Benchmark for K2S2 (P-62m)

Formation energy: calculated: SevenNet-l3i5 (machine-learned potential) -0.965 eV/atom; AM05 -1.03 eV/atom; HSEsol -1.041 eV/atom; DFT-PBEsol -0.955 eV/atom; PET-OMat-S (machine-learned potential) -0.953 eV/atom; DFT (r2SCAN) -1.121 eV/atom; DFT (LDA) -1.184 eV/atom; r²SCAN+rVV10 -1.119 eV/atom; PET-OMAD-S (machine-learned potential) -0.964 eV/atom; DFT-PBE -0.94 eV/atom | measured: -432.2 kJ/mol, or -1.12 eV/atom (formation enthalpy, 298 K)
Density: calculated: r²SCAN+rVV10 1.98 g/cm³; DFT-PBE 1.876 g/cm³; HSEsol 2 g/cm³; DFT (r2SCAN) 1.936 g/cm³; DFT-PBEsol 1.996 g/cm³ | measured: 1.89 g/cm³ (Na2O2 type, sample heated to 320 C under N2); 1.97 g/cm³; 1.973 g/cm³; 1.95 g/cm³
Lattice constant c: calculated: DFT (r2SCAN) 5.839 Å; DFT-PBE 5.921 Å; DFT-PBEsol 5.734 Å | measured: 5.84 Å (X-ray rotation and powder photographs)